| compound | space group | system | lab value | functional | remark | result |
|---|---|---|---|---|---|---|
| CsCl-type LiAg | Pm3̄m, cubic | - | volume 15.90 Å³/atom (diffraction) | PBEsol | - | mean atomic volume 15 Å³ per atom |
| Li2O | Fm-3m | +1.2% biaxial strain in the (111) plane | - | HSE06@PBE | - | theoretical min. direct gap 6.930 eV |
| PtS | P42/mmc | +1.5% uniaxial strain along [001] | unstrained PtS (tetragonal, B17, P42/mmc): optical gap 0.8 eV (polycrystal) | GW (G0W0@PBE) | - | theoretical min. direct gap 1.114 eV |
| RuAl | P6₃/mmc, hexagonal | - | RuAl (Pm-3m): volume 13.39 Å³/atom (diffraction) | PET-OMAD-S (machine-learned potential) | - | mean atomic volume 14 Å³ per atom |
| Al₂BP₃ | I4̄m2, tetragonal | -0.5% uniaxial strain parallel to [100] | - | HSE06 | - | theoretical min. direct gap 1.758 eV |
| rock-salt PbSe | Fm-3m | - | Poisson's ratio 0.28, longitudinal speed of sound 3.2 km/s (300 K, ultrasonic pulse-echo), transverse speed of sound 1750 m/s (300 K, ultrasonic pulse-echo), Debye temperature 138 K (cubic, single crystal) | PBEsol | - | Voigt-Reuss-Hill Poisson ratio ν_VRH 0.263; longitudinal sound speed in the polycrystalline material 3.362 km s⁻¹; transverse acoustic velocity vT in polycrystalline form 1.907 km s⁻¹; Debye temperature ΘD from the average sound velocity 206.9 K |
| merenskyite (PdTe₂) | - | under 1 GPa pressure | - | WC+SOC | - | DOS near EF (about ±0.2 eV) 0.494 states/eV per atom; mean carrier speed at the Fermi energy 6.476 10⁵ m/s |
| rhombohedral Al₄C₃ | - | - | volume 11.42 Å³/atom (diffraction) | PBEsol | - | mean atomic volume 11 Å³ per atom |
| B2 CsBr | - | - | - | PET-OMAD-S (machine-learned potential) | - | mean atomic volume 38 Å³ per atom |
| NiAs-type CoAs | - | - | - | r2SCAN | - | bulk resistivity × MFP, basal plane 7.563 10⁻¹⁶ Ω m²; ρ0 × λ (∥ c) 9.809 10⁻¹⁶ Ω m² |
| cubic Laves phase LaAl2 | Fd-3m | - | - | PET-OMAD-S (machine-learned potential) | without LO-TO splitting | highest optical phonon frequency at Γ 306 cm⁻¹ |
| antifluorite Li₂S | Fm3̄m, cubic | - | - | GW (G0W0@PBE) | - | theoretical bandgap 5.1 eV |
| Cu₃Al | Pm3̄n, cubic | - | - | AM05 | - | DOS near EF (about ±0.2 eV) 0.263 states/eV per atom |
| NbGa₃ | I4/mmm, tetragonal | - | volume 15.69 Å³/atom (diffraction) | r2SCAN | - | mean atomic volume 16 Å³ per atom |
| CsBr₂F | P4/mmm, tetragonal | +1% isotropic strain within the (001) plane | - | AM05 | - | mean atomic volume 34 Å³ per atom |
| SrGaSnH | P3m1 | +0.8% biaxial strain in the (0001) plane | unstrained SrGaSnH (P3m1): a = 4.483, c = 5.191 Å (diffraction) | PBEsol | - | lattice constant a 4.458 Å; cell parameter along the c axis 4.989 Å; crystal density 5.359 g/cm3; mean nearest-neighbor separation 2.182 Å; shortest bond length from Ga to its first coordination sphere 1.732 Å; first-shell Ga bond distance (max.) 1.732 Å |
| OsS₂ | P4₂/mnm, tetragonal | - | OsS2 (Pa-3): formation enthalpy -0.506 eV/atom (298 K) | MACE-MPA-0 (machine-learned potential) | - | formation energy per atom -0.1 eV/atom |
| AlH₃ | R3̄c, rhombohedral | under 3 GPa pressure | AlH3 (R-3c) at ambient pressure: optical gap 3.72 eV (powder, UV-vis diffuse reflectance absorption edge) | GW (G0W0@PBE) | - | theoretical bandgap 4.7 eV |
| HfTiC | R3m, rhombohedral | - | - | PET-OMat-S (machine-learned potential) | - | mean atomic volume 15 Å³ per atom |
| rock-salt SrO | Fm-3m | +2.25% biaxial strain in the (001) plane | unstrained SrO (Fm-3m): volume 17.19 Å³/atom (298 K, diffraction) | LDA | - | mean atomic volume 17 Å³ per atom |
| Re | Fm-3m | - | Re (P63/mmc): electron–phonon coupling constant 0.46 (by McMillan's formula) | PBEsol | - | electron-phonon coupling constant λ 0.853; electron mean free path λ (300 K) 4.437 nm |
| L21 TiPd₂Al | - | - | - | PBEsol | - | mean atomic volume 15 Å³ per atom |
| TaCo2Al | P4/mmm | - | - | r2SCAN | - | DOS near EF (about ±0.2 eV) 0.618 states/eV per atom; mean carrier speed at the Fermi energy 4.242 10⁵ m/s; G_Hill 105.4 GPa; E_Hill 272.4 GPa; elastic modulus C11 343.2 GPa; elastic modulus C12 164.2 GPa |
| VGa₂ | P6/mmm, hexagonal | - | - | PBE | - | DOS near EF (about ±0.2 eV) 0.784 states/eV per atom; mean carrier speed at the Fermi energy 2.629 10⁵ m/s |